DFT results

Crystal  Space group  Case  Method  Theoretical energy gap [eV]  measured
Sn3Te2Se  Pnma, #62  -  HSE06  0.50  -
InAl(BO3)2  R-3, #148  -  HSE06  6.00  -
PbSn2PoTe2  I4/mmm, #139  -  HSE06  0.32  -
Tl2La4Ag4Te9  C2/m, #12  -  HSE06  1.52  -
IrPTe  P213  -  r²SCAN  1.12  -
Ga2Se5  C2/m, #12  -  r2SCAN+rVV10  1.40  -
BaMg6Si2As2  R-3m, #166  -  r²SCAN  0.72  -
cubic BAs  -  -  HSE06  1.83  band gap = 1.82 eV (cubic (zinc blende), single crystal, 300 K, UV-visible absorption)
ordered SnAs1.5P0.5  Imm2, #44  -  HSE06  1.41  -
PtSn3Se4S4  P-3m1, #164  -  HSE06  0.86  -
Y2(CN2)3  C2/m, #12  -  HSE06  3.61  -
ZrSnTe3  P21/m  -  HSE06  0.00  -
Cu3VTe4  I-4c2, #120  -  HSE06  0.66  -
BiCd2SbI4  R3m, #160  -  HSE06  1.07  -
Os2GeP2S  Pm, #6  -  HSE06  1.19  -
Zn2Ga10SiAs2Te13  P1, #1  -  DD-r2SCANH with spin-orbit coupling  1.39  -
Lu2TeS2  Immm  -  HSE06  2.41  -
CaAlAsO4  Ccc2, #37  -  r²SCAN  3.86  -
ScNbO4  I41md  -  HSE06  4.18  ScNbO4 (monoclinic wolframite-type, P2/c): band gap = 4.8 eV (powder, UV-vis diffuse reflectance)
Na10CaPdSc4In2O16  P-1, #2  -  HSE06  4.03  -
La6O8(O2)  P-31m, #162  -  HSE06  4.95  -
CuPt-ordered GaAs0.5P0.5  -  -  r2SCAN+rVV10  1.50  GaAs0.5P0.5 (alloy, F-43m): band gap = 2.05 eV
pseudowollastonite-type SrGeO3  -  -  G0W0 with spin-orbit coupling  6.43  band gap = 5.2 eV (optical transmission)
(NO)(SO2)(BF4)  P-1, #2  -  HSE06  3.15  -
AuIrS2  R-3m, #166  -  HSE06  2.08  -
AlH2SICl2  P2_1, #4  -  HSE06  5.39  -
PtGeS  Pca2_1, #29  -  DD-r2SCANH with spin-orbit coupling  1.31  -
ordered GaSb0.75P0.25  I-42m, #121  -  HSE06  1.05  -
ordered Ga0.75Al1.25O3  Cm, #8  -  HSE06  5.57  -
NbVO5  P2_1/c, #14  -  r2SCAN+U+rVV10  2.57  -
ZnNi3O7  R-3, #148  -  HSE06  2.68  -
InWO4  Pnma  start: r²SCAN  GW (G0W0@r2SCAN)  5.29  -